Computed values

Compound	Space group	Case	experimental value	Theory	Remark	Result
fluorite-type silica	Fm-3m, cubic	-	-	MACE-MPA-0 (machine-learned potential)	-	energy relative to the P41212 phase 1159 meV atom⁻¹
In2Ga3AlN6	Cm, monoclinic	under biaxial strain of -1.5% in the (100) plane	-	DFT (PBEsol)	-	me* 0.11 m₀
ordered W0.5Mo0.5O3	P21, monoclinic	-	-	HSE06 hybrid DFT	-	calculated minimum direct energy gap 2.352 eV
SnPbGe2	P-4m2	-0.75% uniaxial strain along [100]	-	DFT (PBE)	-	average volume per atom 31.6 Å^3/atom
ZrPtSe4	P2/m, monoclinic	at 2 GPa	-	rev-vdW-DF2	-	average volume per atom 21.9 Å^3/atom
fluorite titanium dioxide	Fm-3m, cubic	-	TiO2 (anatase, I41/amd): hole mass 0.8 m_e (298 K)	DFT (PBEsol)	-	hole effective mass mh* harmonically averaged over directions 0.572 m₀
InAl3P4	R3m	-	-	PET-MAD-S 1.6+D3(BJ) (machine-learned potential)	-	average volume per atom 21.5 Å^3/atom
YbZnS2	R-3m, rhombohedral	fixed EuZnS2 cell	-	DFT (PBE)	4f levels left out	calculated minimum direct energy gap 1.944 eV
CdI2-type MgI2	P-3m1	-	-	PBE+D3(BJ)+SOC	-	calculated Eg 3.14 eV
SnSi5C6	P3m1, trigonal	-	-	DFT (PBEsol)	-	me* 0.41 m₀
BN	P-6m2	-1.6% biaxial strain in the (0001) plane	-	r²SCAN+rVV10	-	lowest Γ-point phonon frequency excluding acoustic modes (imaginary reported as negative) 53.91 cm-1
half-Heusler yttrium platinum bismuthide	-	under biaxial strain of -3% in the (111) plane	-	PET-OMat-S (machine-learned potential)	-	lowest Γ-point phonon frequency excluding acoustic modes (imaginary reported as negative) 106.4 cm-1
BaAg2SnS4	I222, orthorhombic	[100]–[010] shear strain: +6.75%	unstrained BaAg2SnS4 (orthorhombic, I222): band gap 1.88 eV (single crystal)	revPBE	-	calculated Eg 0.64 eV
TiZnGa2	P4/mmm, tetragonal	-	-	DFT (PBE)	-	DOS near EF (about ±0.2 eV) 0.304 states/eV per atom; average Fermi velocity 6.374 10⁵ m/s
tin monoxide (SnO)	-	2D sheet, uniaxial strain εxx = +1%, x ∥ shortest lattice vector	-	PBE+D3(BJ)	-	energy relative to the unstrained structure -0.035 meV atom⁻¹; uniaxial stress as force per unit width (positive for tension) -0.032 N/m
La2Au4CdGe	R-3m, rhombohedral	under biaxial strain of +0.8% in the (10-10) plane	-	DFT (PBE)	doubtful: the k-mesh, or the interpolation on it, may be too coarse	DOS near EF (about ±0.2 eV) 0.457 states/eV per atom
ordered W0.25Mo0.75S0.75Se1.25	P3m1, trigonal	under biaxial strain of +1.5% in the (0001) plane	-	PBE+D3(BJ)	doubtful	me* 0.71 m₀
Fe2CoMnNi4	Pmmm	-	-	SevenNet-0 (machine-learned potential)	-	formation energy 0.01 eV/atom
gallium selenide (GaSe)	-	2D sheet, uniaxial strain εxx = +1%, x ∥ shortest lattice vector	-	PBE+D3	-	electron affinity (EA) 3.83 eV
NbMo3S7Se	Pm, monoclinic	under biaxial strain of +1.5% in the (001) plane	-	rev-vdW-DF2	-	DOS near EF (about ±0.4 eV) 0.302 states/eV per atom; energy relative to the unstrained structure 5.849 meV atom⁻¹; mean biaxial stress (tension positive) 3.607 GPa
copper aluminum oxide (CuAlO2)	P3m1, trigonal	-	-	DFT (PBE)	-	formation energy -1.63 eV/atom
antifluorite lithium selenide	-	-	volume 18.05 Å³/atom (diffraction)	PET-OMat-S (machine-learned potential)	-	average volume per atom 18.0 Å^3/atom
fcc nickel	-	[110]–[001] shear strain: +1.5%	-	ADP (force field)	-	energy relative to the unstrained structure 0.992 meV atom⁻¹; shearing stress 1.944 GPa
ordered CuGa0.5Al0.5Te2	I-4, tetragonal	-	-	PBE+D3(BJ)	-	hole effective mass mh* harmonically averaged over directions 0.126 m₀
Ru2CoNiPt4	R-3m, rhombohedral	-	-	DFT (PBEsol)	-	average volume per atom 13.9 Å^3/atom
TaVO5	Pm, monoclinic	-	-	GW (G0W0 from PBEsol)	-	calculated minimum direct energy gap 2.694 eV
SnGeSiN4	Pm, monoclinic	+1% strain applied along the [100] axis	-	DFT (PBEsol)	-	energy relative to the unstrained structure 0.461 meV atom⁻¹; stress along the uniaxial loading direction (positive for tension) 1.329 GPa
ScInN2	R-3m	+1.5% biaxial strain in the (0001) plane, other dimensions held	-	PET-OMat-S+D3(BJ) (machine-learned potential)	without LO-TO splitting	highest phonon wavenumber at q = 0 (without LO–TO splitting) 545 cm-1
LuMn2BSi	Cmcm, orthorhombic	-	-	DFT (PBE)	-	average volume per atom 13.7 Å^3/atom
sodium antimonite (NaSbO2)	P4mm, tetragonal	under biaxial strain of +2% in the (110) plane	-	DFT (PBEsol)	-	energy relative to the unstrained structure 4.084 meV atom⁻¹
GaAlO3	Pm-3m, cubic	-	-	r2SCAN meta-GGA	-	average volume per atom 9.5 Å^3/atom
SnGeSiS6	Cc, monoclinic	-	-	DFT (PBE)	-	average volume per atom 25.8 Å^3/atom